1. Cr3Si-type PtV3, -1.5% axial strain in the [110] direction: r2SCAN+SOC mean atomic volume 13.6 Å³/atom [experiment: unstrained PtV3 (Pm-3n): volume 13.89 Å³/atom (diffraction)]
2. cubic Al2CoRh (Fm-3m): PET-OMAD-S (machine-learned potential) mean atomic volume 12.2 Å³/atom
3. tetragonal PdSi2Zr2 (P4/mbm): GGA-PBEsol mean atomic volume 16.6 Å³/atom
4. rhombohedral FeGaLa2O6 (R-3): SevenNet-l3i5 (machine-learned potential) (remark: not the ground state) mean atomic volume 12.3 Å³/atom
5. hexagonal BaP (P-62m): GGA-PBEsol mean atomic volume 32.1 Å³/atom
6. tetragonal CaMgSe2 (P4/mmm), ε_biax = -0.5% in the (100) plane: optB88-vdW mean atomic volume 23.7 Å³/atom
7. monoclinic S3Si2Te (Cm): PET-OMat-S+D3(BJ) (machine-learned potential) mean atomic volume 26.8 Å³/atom
8. rhombohedral F6FeV (R-3): HSE mean atomic volume 13.4 Å³/atom
9. trigonal AlIn2N3 (P3m1): PET-MAD-S 1.6 (machine-learned potential) mean atomic volume 13.8 Å³/atom
10. orthorhombic Ga2IrSc (Cmcm), 6 GPa: r²SCAN mean atomic volume 16.0 Å³/atom
11. A15 InNb3, 6 GPa: r²SCAN mean atomic volume 18.1 Å³/atom [experiment: InNb3 (Pm-3n) at ambient pressure: volume 18.64 Å³/atom (diffraction)]
12. rhombohedral In6S12Te (R-3): GGA-PBEsol mean atomic volume 22.5 Å³/atom
13. orthorhombic GaPdY2 (Amm2): OFR2 mean atomic volume 22.5 Å³/atom
14. hexagonal BGaTi (P-6m2): GGA-PBEsol mean atomic volume 11.9 Å³/atom
15. Mg3CdSe4 (P-43m): PET-MAD-S 1.6 (machine-learned potential) mean atomic volume 26.9 Å³/atom
16. triclinic Au2BaSeSiTe3 (P1), +0.8% axial strain in the [100] direction: r²SCAN mean atomic volume 32.4 Å³/atom